Computed values

Compound & Symmetry & System & Theory & Remark & Result & observed \\
\hline
TiIrZn & Pnma, orthorhombic & - & r2SCAN meta-GGA & - & calculated density 11.47 g/cm³; formation energy ΔEcp relative to the most competing phases 87 meV atom⁻¹; cohesive energy of the solid 5.05 eV/atom; N(EF) 0.52 per eV per atom & - \\
manganosite (manganese(II) oxide) & - & - & PBEsol+DMFT at 600 K, paramagnetic & - & largest instantaneous local magnetic moment along one axis from DMFT 4.86 μB; max. long-lived local moment mz (DMFT, PM phase) 4.84 μB; DMFT band gap in the paramagnetic phase 2.95 eV & band gap = 3.6 eV \\
K2Sn2S5 & C2/c, monoclinic & - & r²SCAN+rVV10 & - & calculated density 3.37 g/cm³; formation energy ΔEcp relative to the most competing phases -25 meV atom⁻¹; cohesive energy of the solid 3.60 eV/atom & density = 3.35 g/cm³ (monoclinic, calculated from the measured cell, X-ray) \\
Sr4CaCl10 & I4/m & - & r²SCAN+rVV10 & - & enthalpy of formation -2.89 eV/atom & - \\
TaGe & P213, cubic & - & r²SCAN+DMFT at 600 K with a fixed double counting, paramagnetic & - & gap in the paramagnetic DMFT spectral function 0.0 eV; DMFT mass renormalization 1.05; coefficient of the T-linear electronic heat capacity per formula unit in DMFT 1.6 mJ/(mol K²); instantaneous local moment from dynamical mean-field theory 1.661 μB; local magnetic moment at long times in dynamical mean-field theory 0.00 μB & - \\
C15 HfCr2 & - & - & r2SCAN meta-GGA & - & calculated density 9.96 g/cm³; formation energy ΔEcp relative to the most competing phases 85 meV atom⁻¹; cohesive energy of the solid 4.36 eV/atom; N(EF) 0.43 per eV per atom & HfCr2 (C14, P63/mmc): density = 10.2 g/cm³ \\
RbVBr3 & P63/mmc, hexagonal & - & r2SCAN meta-GGA & - & largest atomic magnetic moment 2.50 μB; magnetization 0.00 T; energy by which FM order is favored over the best competing order -113 meV per magnetic atom & ordered moment = 1.5 μB (hexagonal, for V, extrapolated to 0 K) \\
double perovskite Ba2NiMoO6 & - & - & HSE06 hybrid DFT & - & theoretical minimum vertical gap between the valence and conduction bands 3.88 eV; calculated density 6.71 g/cm³; formation energy ΔEcp relative to the most competing phases -9 meV atom⁻¹ & - \\
CsCl-type iron monoaluminide & - & ISPIN = 1 & r2SCAN meta-GGA & - & calculated density 6.00 g/cm³; cohesive energy of the solid 4.20 eV/atom; N(EF) 1.361 per eV per atom & FeAl (Pm-3m): density = 5.56 g/cm³ \\
Mn3(AsO4)2 & P21/c & - & r²SCAN+U & the magnetic order is undecided & net magnetization 0.38 μB/atom & - \\
CaYRuH6 & F-43m, cubic & - & r2SCAN meta-GGA & - & V/N 10.1 Å3/atom & - \\
Rb2SnO2 & P-1, triclinic & - & an optimally tuned hybrid with spin-orbit coupling & - & theoretical band gap Eg 3.30 eV & - \\
GdNi2B2 & C2/c, monoclinic & transition: Curie & r²SCAN disordered spins & - & mean-field Curie temperature from disordered local moments 37 K & - \\
SrSi7N10 & Pc, monoclinic & - & r²SCAN+rVV10 & - & theoretical band gap Eg 4.50 eV & - \\
Ca3V2O7 & Cmc21, orthorhombic & - & r²SCAN+U & - & enthalpy of formation -2.99 eV/atom & - \\
Cs3Te22 & I4/m, tetragonal & - & r2SCAN meta-GGA & - & net magnetization 0.00 μB/atom & - \\
YMoO3 & Pnma & - & r²SCAN+U & - & spontaneous weak-ferromagnetic magnetisation μ_0M 19.7 mT & - \\
CrRh3 & Pm-3m, cubic & - & r2SCAN meta-GGA & - & shear modulus 142 GPa; elastic modulus (E) 357 GPa & - \\
BaMg2Sb2 & P-3m1, trigonal & - & r²SCAN+rVV10 & - & calculated density 4.44 g/cm³; formation energy ΔEcp relative to the most competing phases -112 meV atom⁻¹; cohesive energy of the solid 3.25 eV/atom & density = 4.47 g/cm³ (Al2CaSi2 type, X-ray density) \\
KNiSbO4 & Cm, monoclinic & - & r²SCAN+U & - & net magnetization 0.00 μB/atom & - \\
Cu2MgSnTe4 & I-42m & - & optB86b-vdW & - & calculated density 5.37 g/cm³; formation energy ΔEcp relative to the most competing phases 46 meV atom⁻¹ & - \\
YRu3B2 & P6/mmm, hexagonal & - & r2SCAN meta-GGA & - & shear modulus 112 GPa; elastic modulus (E) 290 GPa & - \\
CrMoF6 & R-3, rhombohedral & - & r²SCAN+U & - & net magnetization 0.00 μB/atom & - \\
K2PbIn2O6 & C2/m, monoclinic & - & r2SCAN meta-GGA & - & net magnetization 0.00 μB/atom & - \\
Tl2MoF5 & Pnma & - & r²SCAN+U & - & largest atomic magnetic moment 1.71 μB; magnetization 0.00 T; energy by which FM order is favored over the best competing order -20 meV per magnetic atom & - \\
low cordierite Mg2Al4Si5O18 & - & (1 0 0) surface plane & r2SCAN meta-GGA & perhaps lowered by a distortion & specific surface energy 1.61 J/m2 & - \\
Zr6MnBi2 & P-62m, hexagonal & double counting: fixed, kelvin: 600 & r²SCAN+DMFT at 600 K with a fixed double counting, paramagnetic & - & gap in the paramagnetic DMFT spectral function 0.0 eV; DMFT mass renormalization 1.20; coefficient of the T-linear electronic heat capacity per formula unit in DMFT 32.6 mJ/(mol K²); max. long-lived local moment mz (DMFT, PM phase) 0.90 μB; largest instantaneous local magnetic moment along one axis from DMFT 2.17 μB & - \\
cubic K2TeCl6 & Fm-3m & - & AFQMC on cohesion (with the RPA's size correction) & - & AFQMC cohesive energy 2.77 eV/atom; ratio of the correlation contribution to the total cohesive energy 45.3 % & - \\
V7W2Mo2 & C2/m & (112) surface & r2SCAN meta-GGA & - & specific surface energy 2.85 J/m2 & - \\
Pr3OsSi & Fmmm & - & r2SCAN meta-GGA & - & V/N 26.1 Å3/atom & - \\
wolframite nickel tungstate & - & u: 7.1, double counting: following, bands: r2scan, kelvin: 600 & r²SCAN+DMFT at 600 K with U = 7.1 eV & - & spectral weight on magnetic ions normalised to the total at the poorer edge of the DMFT energy gap, assigned 0 if there is no gap or a broad band sets it 19 % & - \\
Ti6TlSb & Amm2 & - & r2SCAN meta-GGA & - & net magnetization 0.00 μB/atom & - \\